Calculated properties

lead tin telluride (Pb₃SnTe₄) (#221) by r²SCAN+rVV10 -> average volume per atom 34 Å3/atom
indium aluminum telluride (InAlTe₃) (#9) by DFT-r2SCAN -> average volume per atom 35 Å3/atom
Na₃GeTaSi₃O₁₂ (#206) by DFT-r2SCAN -> average volume per atom 11 Å3/atom
thallium copper selenide (TlCu₂Se₂) (#139) by r²SCAN+rVV10 -> average volume per atom 21 Å3/atom
Hf-Ag compound Hf₃Ag₄ (#139) by DFT-r2SCAN -> average volume per atom 19 Å3/atom
barium vanadium oxide (Ba₂V₃O₉) (#4) by r²SCAN+U -> average volume per atom 15 Å3/atom; vs measured: volume 14.70 Å³/atom (diffraction)
Li2SnSiS4 (I-42m) by r²SCAN+rVV10 -> average volume per atom 20 Å3/atom
Chevrel-phase Mo₃Te₄ by DFT-r2SCAN -> average volume per atom 26 Å3/atom; vs measured: volume 24.94 Å³/atom (293 K, diffraction)
sodium mercury oxide (Na₂HgO₂) (#139) by r²SCAN+rVV10 -> average volume per atom 15 Å3/atom; vs measured: volume 15.58 Å³/atom (diffraction)
Y-Pd-In compound Y₅Pd₂In₄ (#55) by DFT-r2SCAN -> average volume per atom 24 Å3/atom
Gd2WO6 (P212121) by r²SCAN+U -> average volume per atom 13 Å3/atom
Th-Co-Pd compound Th₃CoPd₂ (#11) by DFT-r2SCAN -> average volume per atom 23 Å3/atom
SrTe2 (I4/mcm) by r²SCAN+rVV10 -> average volume per atom 35 Å3/atom
YWN2 (Pnma) by DFT-r2SCAN -> average volume per atom 12 Å3/atom
La-Y-Cu compound LaYCu₁₀ (#47) by DFT-r2SCAN -> average volume per atom 15 Å3/atom
strontium phosphide (Sr₅P₈) (#12) by r²SCAN+rVV10 -> average volume per atom 26 Å3/atom
ordered Hf₁.₅Zr₀.₅N (#12) by DFT-r2SCAN -> average volume per atom 16 Å3/atom
Cs₃O (tricesium monoxide) (#193) by rev-vdW-DF2 -> average volume per atom 58 Å3/atom
Hf₄CO (#14) by r²SCAN+rVV10 -> average volume per atom 16 Å3/atom
Y-Ir-Ga compound Y₄Ir₇Ga₆ (#229) by DFT-r2SCAN -> average volume per atom 17 Å3/atom
Sc5SeS5 (C2/m) by DFT-r2SCAN -> average volume per atom 20 Å3/atom
CdAg₂GeTe₄ (#82) by DFT-r2SCAN -> average volume per atom 32 Å3/atom
ordered CdTe₀.₁₂₅S₀.₈₇₅ (#216) by DFT-HSE06 -> average volume per atom 27 Å3/atom
strontium hafnium nitride (SrHfN₂) (#129) by r²SCAN+rVV10 -> average volume per atom 17 Å3/atom